monoclinic ZnPb₂S₂Se (space group C2) | DFT-LDA | average volume per atom: 23.5 Å³/atom
B20-type MnGe, under uniaxial strain of +3% in the [001] direction | MACE-MPA-0 (machine-learned potential) | average volume per atom: 13.7 Å³/atom
tetragonal MgTaAu₆ intermetallic (space group P4/mmm), -1.2% (100) biaxial strain | r²SCAN | average volume per atom: 17.5 Å³/atom
tetragonal Ta₄RuFe₃ intermetallic (space group P4/mmm) | HSE | average volume per atom: 15.1 Å³/atom
MnPtCu2 (space group P4/mmm), at 7.5 GPa | vdW-DF | average volume per atom: 13.6 Å³/atom
orthorhombic palladium germanide PdGe (space group Cmcm) | r²SCAN | average volume per atom: 16.9 Å³/atom; vs measured: PdGe (Pnma): volume 15.75 Å³/atom (diffraction)
LaFeSe3 (space group Pnma), spins alternating (001) planes | GGA-PBEsol | average volume per atom: 21.9 Å³/atom
BaAg2PbSSe3 (space group Cm) | r²SCAN | average volume per atom: 27.7 Å³/atom
rhombohedral Ga₃Al₂PSb₄ (space group R3m), under uniaxial strain of -1.2% in the [112̄0] direction | r²SCAN | average volume per atom: 27.2 Å³/atom
trigonal SrCaAg₂AsP (space group P3̄m1), +3% (0001) biaxial strain | SevenNet-0 (machine-learned potential) | average volume per atom: 23.9 Å³/atom
tetragonal CeIrGa₃ intermetallic (space group I4mm) | GGA-PBEsol | average volume per atom: 18.6 Å³/atom
orthorhombic LaTaN₂O (space group Fmmm), initialized in the C2/m phase | MACE-MPA-0 (machine-learned potential) | average volume per atom: 13.3 Å³/atom
trigonal Ru₄RhNi intermetallic (space group P3m1), external pressure of 5 GPa | PET-OMat-S (machine-learned potential) | average volume per atom: 13.2 Å³/atom
orthorhombic lanthanum zirconium silver nitride LaZrAgN (space group Cmcm) | GGA-PBEsol | average volume per atom: 18.9 Å³/atom
monoclinic Al₂W₃Ni intermetallic (space group C2), external pressure of 8 GPa | r²SCAN | average volume per atom: 14.2 Å³/atom
Sn3S2Te (space group Immm) | r²SCAN | average volume per atom: 27.1 Å³/atom
monoclinic Mg₂Zn₂SiGeO₈ (space group Cm), external pressure of 16 GPa | rigid-ion Morse (force field) | average volume per atom: 9.7 Å³/atom
rhombohedral Au₂Cu₃ intermetallic (space group R3̄m) | GGA-PBEsol | average volume per atom: 14.0 Å³/atom
BiI (space group F-43m) | DFT-LDA | average volume per atom: 48.8 Å³/atom; vs measured: BiI (C2/m): volume 39.78 Å³/atom (diffraction)
Mo4ZrN4 (space group I4/m) | SOGGA11 | average volume per atom: 10.9 Å³/atom
orthorhombic F (space group Cmce) | rev-vdW-DF2 | average volume per atom: 14.8 Å³/atom
rhombohedral TaNbRuCo₃ intermetallic (space group R3m), +2.4% (112̄0) biaxial strain | GGA-PBEsol | average volume per atom: 13.3 Å³/atom
monoclinic Cu₂Ag intermetallic (space group C2/m) | GGA-PBEsol | average volume per atom: 13.2 Å³/atom
cubic zirconium boride ZrB₁₂ (space group Fm3̄m), -1.2% (111) biaxial strain | r²SCAN | average volume per atom: 7.6 Å³/atom; vs measured: unstrained ZrB12 (Fm-3m): volume 7.81 Å³/atom (140 K, diffraction)